Calculated properties

Task: estimate the PBE result for FeCrVO7 [Pm].
Answer: largest atom-resolved magnetic moment 3.35 μ_B, saturation magnetization 0.00 T and FM stabilisation energy against the most favourable competing order -48.8 meV per magnetic atom

Task: estimate the r2SCAN+rVV10 result for Tm2TeO6 [P321] (remark: 4f moments left out).
Answer: net magnetization 0.00 Bohr magnetons per atom

Task: estimate the r²SCAN result for Cu9 H2 O20 P4 [P-1, no. 2].
Answer: current spin polarization P (maximized over direction) 0.0 %, max. AM spin splitting 0.00 eV and avg. altermagnetic splitting ΔE_avg 0.000 eV

Task: estimate the HSE06 result for ordered WSe0.5S1.5 [P-6m2, no. 187].
Answer: calculated lowest direct bandgap 1.42 eV

Q: What does r2SCAN linear response give for O6 Ru2 Sr1 [P-31m, no. 162] (transition: Néel)?
A: The Curie-Weiss temperature from linear response is -894 K, the linear-response magnon bandwidth W is 170 meV and the magnon velocity from linear response is 60.6 km/s.

Task: estimate the r2SCANh result for CsYO2 [P63/mmc].
Answer: volume per atom 18.4 Å3/atom

Task: estimate the r²SCAN result for C2 K2 O5 [P2_1, no. 4].
Answer: volume per atom 14.0 Å3/atom

Q: What does r2SCAN+U give for CaMn6O12 [P-1] (remark: the magnetic order is undecided)?
A: The largest atom-resolved magnetic moment is 3.35 μ_B, the saturation magnetization is 0.90 T and the FM stabilisation energy against the most favourable competing order is 0.0 meV per magnetic atom.

Task: estimate the r²SCAN result for NaMn2As2 [P-3m1].
Answer: volume per atom 21.3 Å3/atom

Task: estimate the HSE06 result for I3 La1 Y1 [C2/m, no. 12].
Answer: calculated lowest direct bandgap 0.94 eV

Q: What does rev-vdW-DF2 give for Se1 Te1 W1 [R3m, no. 160]?
A: The density is 9.37 g/cc and the decomposition energy ΔEd (compound minus competing phases) is 46 meV/atom.

Task: estimate the PBEsol+DMFT at 600 K with a fixed double counting, paramagnetic result for Al1 Mn1 Si1 [Fdd2, no. 43] (double counting: fixed, kelvin: 600).
Answer: DMFT gap in the paramagnetic phase 0.4 eV, largest long-lived local moment along one axis in paramagnetic DMFT 0.1 μ_B and maximum root-mean-square z component of the instantaneous local moment in DMFT 1.90 μ_B

Q: What does r²SCAN give for Co2 N3 Ti3 Zn1 [P4/mmm, no. 123]?
A: The shear modulus G is 154 GPa and the Young's modulus is 377 GPa.

Q: What does r2SCAN+rVV10 give for LiAgIn2Se4 [Pmn21]?
A: The density is 5.15 g/cc, the decomposition energy ΔEd (compound minus competing phases) is 5 meV/atom and the crystal binding energy relative to isolated atoms is 3.37 eV/atom.

Task: estimate the PBE result for Re1 Ta2 [I4/mmm, no. 139].
Answer: net magnetization 0.00 Bohr magnetons per atom

Task: estimate the PBE result for Lu1 O3 Sb1 [R-3, no. 148].
Answer: net magnetization 0.00 Bohr magnetons per atom

Q: What does PBE give for Er1 Rh2 Si1 [Pnma, no. 62] (remark: 4f levels left out)?
A: The calculated band gap is 0.00 eV.

Q: What does r2SCAN+rVV10 give for Ag1 Nb2 Te4 [Pm, no. 6]?
A: The volume per atom is 25.9 Å3/atom.

Q: What does r²SCAN give for As1 Cr1 O4 [I4_1md, no. 109]?
A: The density is 5.52 g/cc and the crystal binding energy relative to isolated atoms is 4.72 eV/atom.

Task: estimate the r²SCAN result for In1 Rh2 Zr1 [Fm-3m, no. 225] (spin-unpolarized).
Answer: volume per atom 16.9 Å3/atom

Q: What does r²SCAN give for Ga2 Ge1 Li4 Ni2 [P3m1, no. 156]?
A: The calculated band gap is 0.00 eV.

As measured, NaFeS2 (I222) has a volume of 22.84 Å³/atom (diffraction).
Q: What does PBE give for NaFeS2 [I-42d]?
A: The volume per atom is 23.0 Å3/atom.

Task: estimate the PBEsol result for Cd3 K7 O8 Rb3 [Cm, no. 8].
Answer: volume per atom 20.0 Å3/atom

Q: What does r2SCAN fit to orders, mean field give for Cr4 Fe1 Li1 Se8 [F-43m, no. 216] (transition: Curie)?
A: The Curie temperature TC in the mean-field approximation (energy-mapping method) is 408 K.

Q: What does r²SCAN give for CaPbEu2Se4 [Pmmm]?
A: The bulk modulus is 48 GPa.

Experiment gives Ca4Al2(CO3)(OH)12·5H2O (P1) a formation enthalpy of -8250 kJ/mol for Ca4Al2(CO3)(OH)12(H2O)5, or -1.745 eV/atom (298 K).
Task: estimate the r2SCAN+rVV10 result for Ca4Al2(CO3)(OH)12·5H2O [P1, no. 1].
Answer: ΔHf -1.77 eV/atom

Q: What does r²SCAN give for C1 Co16 [Im-3m, no. 229]?
A: The ΔHf is 0.09 eV/atom.

Q: What does PBE give for Mn1 O4 Sc2 [Fd-3m, no. 227]?
A: The net magnetization is 0.00 Bohr magnetons per atom.

Task: estimate the LDA result for BeMnO2 [P-4m2] (compare: mixture).
Answer: DFT-LDA atomic volume 8.46 Å3/atom, E_f (LDA) -2.163 eV/atom and maximum local magnetic moment (LDA) 3.00 μ_B

Task: estimate the HSE06 result for CsLiWO4 [Cm].
Answer: calculated lowest direct bandgap 6.25 eV

Q: What does r²SCAN give for N2 S4 Sc3 Zr3 [R3m, no. 160]?
A: The shear modulus G is 97.6 GPa and the Young's modulus is 240 GPa.

Q: What does an independent-particle absorption spectrum (r2SCAN, shifted to HSE06's gap) give for As1 Lu2 Se2 Tl1 [P-3m1, no. 164] (gap: HSE06, wavelength: 589, thickness: 500)?
A: The calculated optical absorption edge minus bandgap is 1.46 eV, the difference in optical absorption threshold between polarizations is 0.04 eV, the α at λ = 589 nm is 0.00 per μm, the theoretical maximum solar cell efficiency for a film 500 nm thick is 4.0 %, the real refractive index (589 nm) is 3.59 and the double refraction for 589 nm light is 0.029.